Calculations on a (11$\bar{2}$0) slab of Cu$_{3}$Zn [R$\bar{3}$m, rhombohedral] (3.8 Å thick film) with PBE (remark: doubtful: it includes the strain energy of another functional's geometry) yield a surface energy of 1.34 J/m².

With PBEsol, we obtain for a (110) film of Cu (about 8 Å thick, with Pd for the outermost Cu) (remark: doubtful) a density of states within about 0.2 eV of the Fermi level of 0.468 states/eV per atom.

Calculations on a (0001) slab of hexagonal Na$_{3}$P (8.8 Å thick film) with PBEsol yield a calculated smallest direct gap of 0.522 eV.

With HSE06@PBE, we obtain for a (11$\bar{2}$0) slab of ordered Ge$_{0.5}$Si$_{0.5}$C [R3m, rhombohedral] (H-capped slab of thickness 9.5 Å) a calculated smallest direct gap of 3.065 eV.

With rSCAN, we obtain for a 2D sheet of ordered AlTe$_{0.5}$Se$_{0.25}$S$_{0.25}$ (remark: doubtful) an ionization energy of 5.25 eV.

Calculations on the neutral $\mathrm{V_{Mo}}$ defect in NbMoC$_{2}$ [Pmm2, orthorhombic] (32 atoms per supercell) with PBEsol yield a density of states within about 0.4 eV of the Fermi level of 0.503 states/eV per atom.

Calculations on the (001) surface of MoPt2 [Immm] (8.3 Å film) with optB88-vdW (remark: doubtful: it includes the strain energy of another functional's geometry) yield a surface energy of 2.49 J/m².

With PBE, we obtain for the neutral $\mathrm{V_{B}}$ defect in RuAl$_{2}$B$_{6}$ [R$\bar{3}$m, rhombohedral] (36 atoms per supercell) a density of states within about 0.4 eV of the Fermi level of 0.249 states/eV per atom.

Calculations on the $\mathrm{I_{Se}}$ defect (next to 2 Ta and 1 Zr) in a sheet of HfZrTaSe$_{6}$ (sublattice concentration 1/18) with PBEsol yield a substitution energy of -0.03 eV.

Calculations on a (11$\bar{2}$0) slab of LaYO$_{3}$ [P3m1, trigonal] (3.8 Å thick film) with BLYP yield an ionization energy of 4.30 eV.

With PBEsol, we obtain for the (11-20) surface of ScTe2Sb3Se [R3m] (10.4 Å film) a density of states within about 0.2 eV of the Fermi level of 0.306 states/eV per atom.

Calculations on a (001) slab of tetragonal WSi$_{2}$ (11.7 Å thick film) with r2SCAN yield a density of states within about 0.2 eV of the Fermi level of 0.342 states/eV per atom.

With LDA, we obtain for a neutral Mo vacancy (site 4 of 4) in Mo4STe7 [P3m1] (36-atom cell, from the pure elements) (remark: doubtful: it includes the strain energy of another functional's geometry) a formation energy of 3.44 eV.

With PBEsol, we obtain for a (10$\bar{1}$0) slab of Pd$_{6}$GeSi$_{2}$ [P$\bar{6}$2m, hexagonal] (11.3 Å thick film) a density of states within about 0.2 eV of the Fermi level of 0.258 states/eV per atom.

With PBE, we obtain for the $\mathrm{Se_{P}}$ defect in KTiPBr$_{2}$ [P$\bar{6}$m2, hexagonal] (sublattice concentration 1/7) a density of states within about 0.4 eV of the Fermi level of 0.274 states/eV per atom.

With r2SCAN, we obtain for the neutral $\mathrm{H_{i}}$ defect in ScCu$_{3}$In$_{2}$O$_{6}$ [C2/m, monoclinic] (36 atoms per supercell) a net spin moment of the cell of 1 μB and a largest spin moment on one atom of 0.221 μB.

With PBE, we obtain for the neutral $\mathrm{V_{Sn}}$ defect (site 2 of 4) in ordered Sn$_{0.5}$Ge$_{0.5}$ [P3m1, trigonal] (32-atom host supercell, Sn-rich regime) a formation energy of 2.00 eV.

Calculations on the $\mathrm{In_{Ni}}$ defect in rocksalt NiO (sublattice concentration 1/16) with PBE (remark: not the ground state) yield a lattice constant a of 4.264 Å, a mean distance from the doped site to its 6 nearest neighbours of 2.183 Å and a change in volume per atom of 3.732 %.

With PBEsol, we obtain for a (11$\bar{2}$0) slab of HfMoCN [P3m1, trigonal] (5.9 Å thick film) a surface energy of 2.89 J/m².

Calculations on a (11$\bar{2}$0) slab of CaCd$_{2}$As$_{2}$ [P$\bar{3}$m1, trigonal] (8.7 Å thick film) with PBE (remark: doubtful: it includes the strain energy of another functional's geometry) yield a surface energy of 0.59 J/m².

Calculations on ordered Al$_{0.5}$In$_{0.5}$N [R3m, rhombohedral] with HSE06@PBE yield a calculated smallest direct gap of 1.908 eV. Experimentally, Al0.5In0.5N (alloy, wurtzite, P63mc) has an optical gap of 2.56 eV (film, sputtered on sapphire, degenerate n-type 10^20-10^21 cm-3, Burstein-Moss shifted).

With LDA, we obtain for a 2D sheet of α-GeSe [Pnma, orthorhombic] (1L nanosheet) an ionization energy of 4.38 eV. Experimentally, GeSe (orthorhombic layered, Pnma) has an ionisation energy of 5.48 eV (XPS).

Calculations on the neutral $\mathrm{Ta_{i}}$ defect in YLuTa$_{2}$O$_{8}$ [C2, monoclinic] (supercell size: 24 atoms, reference: pure elements) with PET-OMat-S (machine-learned potential) yield a formation energy of 4.79 eV.

With PBEsol, we obtain for RhIrO4 [Cmmm] a lattice constant a of 6.308 Å, a lattice constant b of 6.354 Å, a lattice constant c of 3.124 Å, a density of 9.524 g/cm³, a mean distance to the nearest neighbour of 1.948 Å and a shortest distance between two atoms of 1.934 Å.